Experimentally, NdAlO3 (R-3c) has a volume of 10.69 Å³/atom (diffraction). Calculations on neodymium aluminate perovskite (R-3c) with r2SCAN+D3 yield an average volume per atom of 10.5 Å³/atom.
Calculations on cubic rubidium hexabromotellurate with r2SCAN yield a heat of formation of -1.19 eV/atom.
Calculations on intermetallic Zr₅Sn₃ (P6₃/mcm) with B3LYP yield an average volume per atom of 23.3 Å³/atom.
Experimentally, FeS2 (Pa-3) has a Debye temperature of 630 K (cubic, calorimetric). With PBE0, we obtain for cubic iron(II) disulfide a θD of 727 K.
Measurements on Ba2YCu3O7 (Pmmm) find a shear modulus of 38.9 GPa (207 K, bulk YBCO with microcracks), a Young's modulus of 189 GPa (orthorhombic, 300 K, TSMG-textured, AFM force spectroscopy) and a Poisson's ratio of 0.21 (ceramic, oxygen content 7-x). Calculations on Ba2YCu3O7 (Pmmm) with BLYP yield a rigidity modulus μ of the isotropic aggregate of 47.2 GPa, a Young's modulus (isotropic average) of 121 GPa, an isotropic Poisson's ratio of 0.279, a C11 of 192 GPa, a C12 of 106 GPa and a C13 of 47.5 GPa.
In the lab, RhSi (P21/c) shows a volume of 13.04 Å³/atom (diffraction). Calculations on RhSi (rhodium silicide) (P2₁/c) with MACE-MPA-0 (a learned potential that was trained on PBE), at its own relaxed structure and not DFT's yield an average volume per atom of 13.4 Å³/atom.
When CuBr (F-43m) is measured, the zone-centre TO phonon is 133 cm⁻¹ (zincblende, single crystal, Raman scattering). With r2SCAN, we obtain for gamma-cuprous bromide (remark: from a repeat of the vibrations alone) a transverse optical phonon frequency at the Γ point of 131 1/cm.
Experiment gives CrB2 (P6/mmm) a Debye temperature of 726 K. Calculations on AlB2-type chromium diboride (P6/mmm) with RPBE yield a longitudinal sound speed cl of 9.57 km s⁻¹, a transverse sound speed cT of 5.90 km s⁻¹ and a θD of 966 K.
Measurements on U3Si (I4/mcm) find a = 6.017, c = 8.679 Å (body-centered tetragonal, X-ray diffraction). With rVV10, we obtain for tetragonal triuranium silicide a unit cell dimension a of 6.111 Å and a cell length c of 8.701 Å.
Calculations on orthorhombic ZnSb (Pbca) (on the r2SCAN structure) with PBEsol-1/2 yield a calculated minimum vertical gap between the valence and conduction bands of 0.62 eV.
Calculations on delafossite cuprous chromite with HSE06+D3 yield a highest phonon frequency as q → 0 including the nonanalytic term of 801 1/cm.
Experimentally, Sr2CuO2Cl2 (I4/mmm) has a static permittivity of 8.3 (quoted experimental value). With B3LYP, we obtain for Sr₂CuO₂Cl₂ (strontium copper oxychloride) (I4/mmm) a static k value of 10.6.